monoclinic scandium aluminum oxide ScAlO3 in P2_1/m; GGA-PBEsol; E_f: -3.37 eV atom⁻¹
rhombohedral gallium aluminum nitride GaAl3N4 in R-3m; HSE06 hybrid DFT; computed energy gap: 4.55 eV [experiment: Al0.75Ga0.25N (alloy, wurtzite, P63mc): band gap = 5.25 eV (film, 300 K, deep-UV photoluminescence)]
cubic manganese aluminum telluride MnAlTe in F-43m, on the lattice of MnRhTe; r2SCAN meta-GGA; magnetic moment per atom: 1.13 μ_B/atom
orthorhombic zirconium tin oxide ZrSn3O8 in Pmmm; HSE06 hybrid DFT; computed minimum direct energy gap: 3.375 eV
monoclinic sodium niobium oxide NaNb3O8 in C2/c; r2SCAN+D3(BJ); electron effective mass m*: 1.48 m_e
hexagonal potassium antimonide K3Sb in P6_3/mmc; DFT-LDA; average volume per atom: 39.0 Å^3/atom [experiment: volume = 42.02 Å³/atom (diffraction)]
MoRu4Al3 in P4/mmm; r2SCAN meta-GGA; E_f: -0.64 eV atom⁻¹
trigonal rubidium lithium tin chloride RbLiSnCl6 in P312, +0.8% biaxial strain in the (0001) plane; HSE06 hybrid DFT (remark: without LO-TO splitting); highest Γ-point phonon frequency: 316 cm^-1
WC-type NbN in P-6m2; AM05; DOS within ~0.2 eV of EF: 0.124 states/eV per atom; intraband plasma frequency ωp (isotropic average): 1.710 eV; intraband plasma energy for polarisation parallel to the basal plane: 1.810 eV; orientation-averaged ρλ product: 55.45 10⁻¹⁶ Ω m²; ab-plane ρ × λ: 49.80 10⁻¹⁶ Ω m²; bulk resistivity × MFP, c direction: 71.71 10⁻¹⁶ Ω m² [experiment: NbN (Fm-3m): plasma energy = 8.89 eV (film, Drude-Lorentz fit to a published dielectric function), plasma energy = 7.17 eV (film, 295 K, Drude-Lorentz fit to published optical spectra)]
trigonal NiPtSn2 intermetallic in P-3m1, on the lattice of NiPtBi2; HSEsol; DOS within ~0.2 eV of EF: 0.363 states/eV per atom; average band velocity magnitude at EF: 10.58 10⁵ m/s
monoclinic Sb2SeTe2 in P2_1/m; r2SCAN meta-GGA; E_f: -0.11 eV atom⁻¹
tetragonal lead oxide PbO2 in I4_1/amd; HSE06 hybrid DFT (remark: doubtful); computed energy gap: 0.79 eV [experiment: PbO2 (β, P42/mnm): optical gap = 1.7 eV]
rhombohedral AlAs3Ga4N2 in R3m, +0.5% biaxial strain in the (0001) plane; HSE06 hybrid DFT; average volume per atom: 18.1 Å^3/atom
cubic lithium rubidium potassium antimonide LiRbKSb in F-43m; r2SCAN meta-GGA; average volume per atom: 37.4 Å^3/atom
monoclinic ZrScV10 intermetallic in C2/m; MACE-MPA-0 (machine-learned potential); E_f: 0.16 eV atom⁻¹
Sc2GaAlN4 in P4mm; r2SCAN meta-GGA; average volume per atom: 10.2 Å^3/atom